DFT results

crystal	symmetry	system	lab value	theory	remark	result
Cr3Si-type Nb3Si	-	-	-	HSE06	-	average DOS within approximately ±0.4 eV of the Fermi level 0.911 states/eV per atom
Ta2VGeSi5	C2	-	-	PBEsol+DMFT	-	calculated band-gap energy 0.00 eV
sodium barium antimonide (Na4BaSb2)	R-3m	-	-	evGW@r²SCAN	-	calculated band-gap energy 1.86 eV
tantalum titanium vanadium silicide (TaTiVSi6)	Fmm2	-	-	PBEsol	-	elastic Debye temperature θD 600.9 K
manganese aluminum germanide (Mn2Al2Ge)	P-3m1	-	-	PBEsol	-	elastic tensor component C13 40.00 GPa; elastic tensor component C33 268.9 GPa; elastic tensor component C44 73.89 GPa; max. atomic spin moment ms 1.758 μB; Poisson's ratio (Voigt–Reuss–Hill average) 0.280; polycrystalline longitudinal elastic wave velocity vl 6.294 km s⁻¹
hafnium iridium bismuth antimonide (Hf4Ir4BiSb3)	P-43m	-	-	r²SCAN+rVV10	-	volume per atom 20.9 Å3/atom
magnesium cyanamide (MgCN2)	R-3m	under biaxial strain of +2.25% in the (0001) plane	-	HSE06	-	calculated band-gap energy 5.28 eV
CdZn3Se2STe	Cm	-	-	SCAN	doubtful: it includes the strain energy of another functional's geometry	heat of formation -0.68 eV per atom
magnesium mercury zinc telluride (MgHgZn2Te4)	P3m1	under biaxial strain of -2% in the (0001) plane	-	PBEsol	-	E_strained − E_unstrained 6.377 meV atom⁻¹; average of the two in-plane principal stresses (tension taken as positive) -1.694 GPa
ordered Ge0.5Si2.5N4	F-43m	+1.6% uniaxial deformation along [111], cell otherwise fixed	-	PET-OMat-S (machine-learned potential)	-	E_strained − E_unstrained 4.476 meV atom⁻¹; σ (uniaxial, tension positive) 10.30 GPa
InB3P3Sb	P3m1	-	-	SevenNet-0 (machine-learned potential)	without LO-TO splitting	ω_max(Γ) 607 cm-1
copper bismuth oxide (CuBiO2)	C2/m	-	-	PBEsol+U	-	CBM effective mass 0.49 m₀
indium gallium aluminum nitride (InGaAl3N5)	Imm2	-	-	r2SCAN	-	unit cell dimension a 3.190 Å; unit-cell edge length b 3.190 Å; lattice parameter c 22.65 Å; crystallographic density Dx 4.833 g/cm^3; average nearest-neighbour interatomic distance 1.930 Å
MgGeZn2O4	Pmm2	-	-	r²SCAN+rVV10	-	volume per atom 13.1 Å3/atom
ZrMoSe3Te	P3m1	under biaxial strain of -1% in the (0001) plane	-	HSE03	-	average DOS within approximately ±0.2 eV of the Fermi level 0.317 states/eV per atom
cadmium zinc tin oxide (CdZnSn2O6)	R3	-	-	MACE-MPA-0 (machine-learned potential)	without LO-TO splitting	ω_max(Γ) 585 cm-1
Pb2TeSe6	C2/m	-	-	PBEsol	-	mean bond length at the Pb site for 6-fold coordination 3.043 Å
MgLaZn2Cd intermetallic	I-4m2	-	-	r2SCAN	-	crystallographic density Dx 6.022 g/cm^3; average nearest-neighbour interatomic distance 2.768 Å; unit cell dimension a 4.336 Å; lattice parameter c 11.92 Å; mean Cd-site bond distance (CN = 4) 2.777 Å
NbCd3 intermetallic	Pm-3m	at the lattice parameters of NbIr3	-	PBEsol	-	intrinsic resistivity at 300 K 5.3 uOhm cm
Ga3P2Sb	Cm	-	-	HSE06	-	volume per atom 23.0 Å3/atom
MgCd4TeS4	Imm2	-	-	PET-OMat-S (machine-learned potential)	-	S-wave velocity of the polycrystalline material 1.935 km s⁻¹; elastic Debye temperature θD 214.7 K
ordered InP0.5As0.5	R-3m	-	-	AM05	doubtful: it includes the strain energy of another functional's geometry	heat of formation -0.08 eV per atom
zinc-blende CdTe	F-43m	-	band gap 1.44 eV (cubic, direct)	HSE06	-	calculated smallest valence-to-conduction band gap at the same k-point 1.529 eV
La2Ba2S3OCl2	Pm	-	-	PBEsol	-	heat of formation -2.30 eV per atom
GaAl4As2P3	I-4m2	-	-	PBEsol	-	calculated band-gap energy 1.22 eV
AgCuCdGeS4	I-4	-	-	r2SCAN	-	lowest zone-center optical phonon frequency (negative if imaginary) 44.55 cm-1
TaNbCo6	Fm-3m	-	-	HSE06	-	compression modulus 275 GPa
2H-tungsten diselenide	-	-	volume 20.26 Å³/atom (diffraction)	r²SCAN+D3(BJ)-ATM	-	volume per atom 20.8 Å3/atom
TaPt3	Pm-3m	-	-	LAK	-	average DOS within approximately ±0.2 eV of the Fermi level 1.216 states/eV per atom; avg. Fermi velocity vF 2.567 10⁵ m/s
CoNiAgCu intermetallic	Pmm2	-	-	PET-OMat-S (machine-learned potential)	-	heat of formation 0.27 eV per atom
wakefieldite (yttrium orthovanadate)	-	-	a = 7.12, c = 6.29 Å (zircon), density 4.22 g/cm³ (298 K)	HSE06	-	unit cell dimension a 7.124 Å; lattice parameter c 6.262 Å; crystallographic density Dx 4.261 g/cm^3; average nearest-neighbour interatomic distance 1.797 Å; shortest bond length from Y to its first coordination sphere 2.309 Å; maximum distance from Y to its first-shell neighbors 2.428 Å
Ti6Cd2Cu	Fmmm	-	-	r²SCAN+SOC	-	volume per atom 17.1 Å3/atom